Hf2Ti2NbN5 (space group R-3m), under biaxial strain of +2.4% in the (0001) plane by r2SCAN -> volume 11.0 Å³/atom
C14H24CoN2O15As4 (space group C2/c), cell parameters taken from C14H24CoN2O15P4 by SCAN0 (remark: doubtful: the run may have ended in a false, metastable or unconverged electronic or spin state) -> largest spin moment on one atom 0.900 μB
Cu2Ni2TeO6 (space group C2/m) by PET-OMat-S (machine-learned potential) -> volume 11.5 Å³/atom
β-magnesium silicide by PBEsol (remark: without LO-TO splitting) -> highest zone-center phonon 282 cm-1 [experimental value: highest zone-centre phonon 266.9 cm⁻¹ (300 K, infrared-active TO mode)]
PbMgSe2 (space group Pmc21) by PET-OMAD-S (machine-learned potential) -> formation energy -0.77 eV/atom
CsLiGeF6 (space group P312) by PBEsol+D3 (remark: without LO-TO splitting) -> highest zone-center phonon 589 cm-1
ScCrO4 (space group Cmcm) by r2SCAN -> formation energy -2.64 eV/atom
Sr2AuAl (space group R3m) by MS-PBEl -> density of states within about 0.2 eV of the Fermi level 0.845 states/eV per atom, mean Fermi velocity 3.847 10⁵ m/s
Ni8AuCoSn2 (space group P3m1) by PBEsol -> volume 12.4 Å³/atom
Mg2Zn3O5 (space group Imm2), under biaxial strain of -3% in the (001) plane by BLYP (remark: doubtful) -> hole mass (harmonic mean over directions) 0.879 m_e
YLu2Au3 (space group P4/mmm) by r2SCAN (remark: doubtful) -> extinction coefficient at 589 nm 2.460
B5AlN4P2 (space group R3), +1% biaxial strain in the (0001) plane by rSCAN -> electron effective mass 0.73 m_e
Pd5Bi (space group Cmme), uniaxial ε_[100] = +2.25%, ε⊥ = 0 by HSE06 -> density of states within about 0.4 eV of the Fermi level 0.416 states/eV per atom, energy relative to the unstrained cell 5.025 meV/atom, uniaxial stress, positive in tension 4.268 GPa
MgCdHg2S4 (space group P4mm) by LDA -> density of states within about 0.2 eV of the Fermi level 0.291 states/eV per atom
LaPdSn4 (space group Cmcm) by PBEsol -> volume 24.9 Å³/atom
BeCdSnO4 (space group P-42c) by MACE-MPA-0 (machine-learned potential) -> shear modulus (Hill average) 26.97 GPa, Young's modulus (Hill average) 73.03 GPa, highest zone-centre vibration of the computed cell 719.4 cm⁻¹, energy relative to the I-4 order 42.90 meV/atom, Poisson's ratio (Hill average) 0.354, longitudinal speed of sound in a polycrystal 4.812 km/s
KAgHgS2 (space group C2/m) by B3LYP -> calculated band gap 1.54 eV
Pd8InSn2 (space group C2/m) by HSE03 -> calculated band gap 0.00 eV
Cu5PtNi2 (space group I4/mmm) by PBEsol (remark: without LO-TO splitting) -> highest zone-center phonon 273 cm-1
Au7Ni2 (space group P-31m), uniaxially strained by -0.5% along [1-100] by PBEsol -> volume 15.7 Å³/atom
TiV4Nb (space group F-43m) by PBEsol -> density 6.574 g/cm³, mean distance to the nearest neighbour 2.627 Å, lattice constant a 7.035 Å, mean distance from the Nb site to its 16 nearest neighbours 2.949 Å
SrCoNiP2 (space group F222), I-4m2 ordering by SCAN+rVV10 -> magnetic moment 0.30 μB/atom
L12 ZrIr3 (space group Pm-3m), at a pressure of 2 GPa by LDA -> volume 14.9 Å³/atom [experimental value: ZrIr3 (Pm-3m) at ambient pressure: volume 15.33 Å³/atom (diffraction)]
Sb4S3Se2Te (space group P3m1) by evGW0@r2SCAN -> calculated band gap 0.72 eV
Co2HfGe2 (space group I4/mmm) by PBEsol -> volume 14.0 Å³/atom
Mn2FePb (space group P4/mmm) by PBEsol+SOC -> calculated band gap 0.00 eV
Fe2Pt5Zn (space group I4/mmm), spin-paired calculation by mBEEF -> volume 13.3 Å³/atom
UCo4B (space group P6/mmm) by LDA (remark: doubtful: it includes the strain energy of another functional's geometry) -> formation energy -0.32 eV/atom
Mg2HfO4 (space group C2/m) by LDA -> formation energy -3.46 eV/atom
Sc6Ru4CuAu (space group I4/mmm), +4.5% shear strain between [100] and [001] by MACE-MPA-0 (machine-learned potential) -> energy relative to the unstrained cell 5.051 meV/atom, shear stress 2.120 GPa
Ga4NP2Sb (space group Pm) by LDA -> density of states within about 0.2 eV of the Fermi level 0.156 states/eV per atom
NaLiV2Se3S (space group C2/m), under biaxial strain of +3% in the (001) plane by GW (G₀W₀@HSE06) -> calculated band gap 0.83 eV